First-principles data

## orthorhombic B4P2AsSb (space group Amm2)
PBEsol results
remark: doubtful
ε(0): 11

## tetragonal NiLa2P2 (space group I4/mmm), (100)-plane biaxial strain: -1.5%
PBEsol+DMFT results
largest long-lived d-shell local moment in the paramagnetic state: 0.112 Bohr magnetons
maximum short-time (τ = 0) d-shell moment: 0.976 Bohr magnetons
mass enhancement factor: 1.217

## cubic ZnNiLu2 (space group Fm-3m)
r²SCAN results
cell volume per atom: 19 Å3/atom

## monoclinic Sn2Mg2GeO8 (space group C2)
PBEsol results
ε(0): 10

## infinite-layer CuSrO2, +2.25% [100] uniaxial strain
HSEsol results
cell volume per atom: 13 Å3/atom

## orthorhombic Al2B3N5 (space group Imm2)
r²SCAN results
polycrystalline shear modulus in the Voigt-Reuss-Hill approximation: 206.9 GPa
polycrystalline Young's modulus (Hill): 502.7 GPa
ν_H: 0.214
Vickers hardness H_V from an empirical formula: 31.25 GPa
longitudinal wave velocity of the polycrystalline aggregate: 12.88 km/s

## AgAlSe2 (space group P-4m2), -0.75% biaxial strain in the (001) plane
PBEsol results
computed minimum direct band gap: 0.700 eV
observed: unstrained AgAlSe2 (I-42d): band gap = 2.55 eV

## cubic MgRa2SeO6 (space group Fm-3m)
r²SCAN results
conduction-band effective mass: 0.28 mₑ

## tetragonal MgK2GeTe4 (space group I-42m)
TM results
cell volume per atom: 32 Å3/atom

## trigonal YCdRbF6 (space group P312), keeping the RbCdBiF6 lattice
PBEsol results
remark: without LO-TO splitting
ω_max(Γ): 436 cm⁻¹

## trigonal SnYRbBr6 (space group P312)
PBEsol results
remark: without LO-TO splitting
ω_max(Γ): 194 cm⁻¹

## ZrAsP (space group P4/nmm)
r²SCAN results
ρ_0 × λ (∥ c): 75.26 10⁻¹⁶ Ω m²

## Hf2SnSb3 (space group P-4m2), +1.5% biaxial strain in the (100) plane
PBEsol results
near-Fermi-level density of states (DOS, window half-width ≈ 0.2 eV): 0.356 states/eV per atom
E(ε) − E(0): 5.354 meV per atom
average in-plane normal stress (+ tensile, − compressive): 2.400 GPa

## tetragonal TaMoN (space group P4/nmm)
HSE06 results
cell volume per atom: 13 Å3/atom
observed: volume = 12.34 Å³/atom (diffraction)

## monoclinic SnMg3SrN4 (space group Cm), (001)-plane biaxial strain: +0.75%
r²SCAN+rVV10 results
E(ε) − E(0): 0.853 meV per atom
average in-plane normal stress (+ tensile, − compressive): 1.274 GPa

## Ta2Co (space group I4/mcm), -2% biaxial strain in the (001) plane
r²SCAN+SOC results
near-Fermi-level density of states (DOS, window half-width ≈ 0.2 eV): 0.815 states/eV per atom
E(ε) − E(0): 18.28 meV per atom
average in-plane normal stress (+ tensile, − compressive): -9.786 GPa

## 1T-hafnium disulfide (space group P-3m1), pressurized to 4 GPa
r²SCAN+D3(BJ) results
computed minimum direct band gap: 1.946 eV

## Ta2MnVPt4 (space group Cmmm)
OFR2 results
remark: doubtful
near-Fermi-level density of states (DOS, window half-width ≈ 0.4 eV): 0.652 states/eV per atom
spin polarization around the Fermi energy: -6.57 %
largest on-site spin moment: 3.051 Bohr magnetons

## tetragonal TiGeO4 (space group I4_1/a)
r²SCAN results
remark: without LO-TO splitting
ω_max(Γ): 811 cm⁻¹

## rhombohedral magnesium nitride (space group R-3c)
HSE06 results
computed band gap: 2.3 eV
observed: Mg3N2 (Ia-3): band gap = 2.8 eV

## cubic ZnCu3O4 (space group P-43m)
HSE06 results
formation energy: -0.4 eV per atom

## Ca2FeCo3Si2P2 (space group C2), -2.4% biaxial strain in the (001) plane
PET-MAD-S 1.6 (machine-learned potential) results
E(ε) − E(0): 14.56 meV per atom
average in-plane normal stress (+ tensile, − compressive): -7.189 GPa

## trigonal ReTiSSe3 (space group P3m1)
r²SCAN+rVV10 results
remark: without LO-TO splitting
ω_max(Γ): 329 cm⁻¹

## trigonal GaInPSb (space group P3m1)
PBEsol+D3 results
cell volume per atom: 27 Å3/atom

## CoNi2Cu3Zn3Al3 (space group Cmm2)
PBEsol+DMFT results
largest long-lived d-shell local moment in the paramagnetic state: 0.365 Bohr magnetons
maximum short-time (τ = 0) d-shell moment: 1.335 Bohr magnetons
mass enhancement factor: 1.325

## tetragonal MoFr2OBr5 (space group I4mm)
TPSS results
remark: doubtful: it includes the strain energy of another functional's geometry
formation energy: -1.4 eV per atom

## tetragonal Al3CuP2Te2 (space group P-4m2)
HISS results
conduction-band effective mass: 0.40 mₑ

## rock salt gallium phosphide (space group Fm-3m)
RPA@r²SCAN results
energy difference ΔE with respect to the zincblende phase: 493.0 meV per atom

## tetragonal CdPb6Se7 (space group I4/mmm), (110)-plane biaxial strain: -0.5%
HSE06 results
cell volume per atom: 28 Å3/atom

## tetragonal In3AuZr4 (space group P4/mmm)
PBEsol results
computed band gap: 0.0 eV

## Ba3Fe2S6 (space group I4/mmm)
optPBE-vdW results
remark: not the ground state
computed band gap: 0.0 eV

## monoclinic SnAl4O8 (space group C2/m)
PBEsol+D3 results
directionally averaged hole effective mass (harmonic mean): 3.147 mₑ